{"formula": "CHf₂N (1 1 0) surface", "sg": "P4/nmm", "case": "d_slab = 4.6 Å", "xc": "DFT-r2SCAN", "workfunction [eV]": 2.5}
{"formula": "MgCoO3", "sg": "R-3", "case": "(0001) surface, 9.0 Å film", "xc": "r2SCAN+rVV10", "workfunction [eV]": 7.3}
{"formula": "CaCu₃Ge₄O₁₂", "sg": "Im-3", "xc": "GAM", "maximum site-projected spin moment [Bohr magnetons]": 0.541, "lab value": "ordered moment 1.1 μB (polycrystal, for Cu, 5 K, SQUID saturation magnetization per Cu)"}
{"formula": "IrO₄Rb₄ (1 0 0) surface", "sg": "I4/m", "case": "d_slab = 8.2 Å", "xc": "DFT-PBEsol", "remark": "not the ground state", "magnetic moment per atom [μB per atom]": 0.3}
{"formula": "CHfN₃Ti₃", "sg": "Amm2", "case": "neutral Cᵢ, 32-site supercell", "xc": "DFT-HSE06", "density of states N(E) averaged over approximately EF ± 0.4 eV [states/eV per atom]": 0.266}
{"formula": "Ti3S4Te2", "sg": "C2/m", "xc": "DFT (LDA)", "formation energy [eV per atom]": -1.2}
{"formula": "Mo₅TaTiW", "sg": "P4₂/mmc", "xc": "optB88-vdW", "density of states N(E) averaged over approximately EF ± 0.4 eV [states/eV per atom]": 0.660}
{"formula": "BaPSc", "sg": "P4/nmm", "case": "neutral Sc_Ba, 24-site supercell", "xc": "DFT-PBEsol", "density of states N(E) averaged over approximately EF ± 0.4 eV [states/eV per atom]": 1.062}
{"formula": "ScVP2O8", "sg": "C2/m", "case": "neutral O vacancy (site 2 of 3), 36-atom cell", "xc": "DFT-r2SCAN", "total spin magnetic moment of the cell [Bohr magnetons]": 6, "maximum site-projected spin moment [Bohr magnetons]": 1.628}
{"formula": "LuCrO4", "sg": "I41/amd", "case": "(110) surface, 4.9 Å film", "xc": "DFT-HSE06", "remark": "doubtful: it includes the strain energy of another functional's geometry", "surface energy [J m-2]": 0.7}
{"formula": "HfK₃O₉Ta₂", "sg": "P-3m1", "case": "Ru_Ta, sublattice concentration 1/6", "xc": "DFT-PBEsol", "substitutional energy [eV]": 6.1}
{"formula": "NaORb (1 0 0) surface", "sg": "P4/nmm", "case": "d_slab = 6.1 Å", "xc": "DFT-r2SCAN", "surface energy [J m-2]": 0.5}
{"formula": "platinum disulfide", "sg": "Fd-3m", "case": "neutral V_S, 24-atom cell, S-rich growth conditions", "xc": "WC", "remark": "doubtful: it includes the strain energy of another functional's geometry", "ΔEf [eV]": 1.9}
{"formula": "MgCdS2", "sg": "Cm", "case": "(010) surface, 8.1 Å film", "xc": "DFT-HSE06", "surface energy [J m-2]": 0.5}
{"formula": "CaCu₂P₂Sr", "sg": "P-3m1", "xc": "PET-MAD-S 1.6 (machine-learned potential)", "mean atomic volume [Å3/atom]": 19}
{"formula": "CuCo2Sn2", "sg": "P2/c", "case": "Ni substituting for Co (11-fold site), 1 in 12", "xc": "DFT-r2SCAN", "unit-cell parameter a [Å]": 4.085, "lattice parameter b [Å]": 7.153, "unit cell dimension c [Å]": 5.197, "average distance from the dopant site to its 11 nearest neighbors [Å]": 2.643, "per-atom volume change ΔV/V0 [%]": 0.217}
{"formula": "IrPt2Sn4", "sg": "R-3m", "xc": "DFT-PBEsol", "calculated band gap Eg [eV]": 0.0}
{"formula": "AlCl₅Y₄", "sg": "P-1", "case": "neutral V_Cl (site 3 of 3), 30-site supercell", "xc": "DFT-HSE06", "density of states N(E) averaged over approximately EF ± 0.4 eV [states/eV per atom]": 0.286}
{"formula": "AgCu₃Sb₄Sr₂", "sg": "P-4m2", "xc": "DFT-HSE06", "density of states N(E) averaged over approximately EF ± 0.4 eV [states/eV per atom]": 0.267}
{"formula": "Sc3Pd2Ni", "sg": "P-3m1", "case": "(10-10) surface, 3.9 Å film", "xc": "SG4", "remark": "doubtful: it includes the strain energy of another functional's geometry", "surface energy [J m-2]": 1.6}
{"formula": "MoNi₅Pt₆", "sg": "Cmmm", "case": "Fe_Pt (next to 2 Mo, 6 Ni and 4 Pt), sublattice concentration 1/18", "xc": "BEEF-vdW", "density of states N(E) averaged over approximately EF ± 0.4 eV [states/eV per atom]": 1.139, "spin polarization near the Fermi level [%]": -28.18, "total spin magnetic moment of the cell [Bohr magnetons]": 10.16, "maximum site-projected spin moment [Bohr magnetons]": 2.718}
{"formula": "Co₂Ga₂Sn", "sg": "P-3m1", "xc": "DFT-PBEsol", "C33 [GPa]": 291.5, "C44 [GPa]": 50.20, "Hill-averaged Poisson ratio": 0.312}
{"formula": "In2BiSb", "sg": "P-4m2", "xc": "GAM", "mean atomic volume [Å3/atom]": 41}
{"formula": "IO₆RhSr (11-20) surface", "sg": "P312", "case": "d_slab = 10.4 Å", "xc": "DFT-PBEsol", "ionization energy [eV]": 5.6}
{"formula": "CdSn4Te5", "sg": "I4/m", "case": "(100) surface, 9.8 Å film", "xc": "DFT-HSE06", "calculated band gap Eg [eV]": 0.4}
{"formula": "NiAl8", "sg": "I4/mmm", "case": "Ga substituting for Al (next to 11 Al and 1 Ni), 1 in 24", "xc": "OFR2", "density of states N(E) averaged over approximately EF ± 0.4 eV [states/eV per atom]": 0.415}
{"formula": "S₄Se₂Sn₂Ta", "case": "free-standing 2D crystal", "xc": "vdW-DF2", "workfunction [eV]": 5.7}
{"formula": "NbZn", "sg": "P4/nmm", "xc": "DFT-PBEsol", "mean atomic volume [Å3/atom]": 16}
{"formula": "Al₄NbRu₅ (1 0 1) surface", "sg": "P4/mmm", "case": "d_slab = 8.9 Å", "xc": "DFT-HSE06", "density of states N(E) averaged over approximately EF ± 0.2 eV [states/eV per atom]": 0.284}
{"formula": "In₂Mg (0 1 0) surface", "sg": "Cm", "case": "d_slab = 6.7 Å", "xc": "HSEsol", "workfunction [eV]": 3.9}
{"formula": "NiPdTe (0 1 0) surface", "sg": "Pnma", "case": "d_slab = 5.6 Å", "xc": "DFT-HSE06", "calculated band gap Eg [eV]": 0.0}
{"formula": "AuNaO₈S₂", "sg": "P2₁/c", "case": "neutral V_O (site 2 of 4), 48-site supercell", "xc": "DFT-r2SCAN", "mean radial displacement of the defect's first coordination shell (positive outward) [Å]": -0.477, "greatest distance moved by any host atom [Å]": 1.354}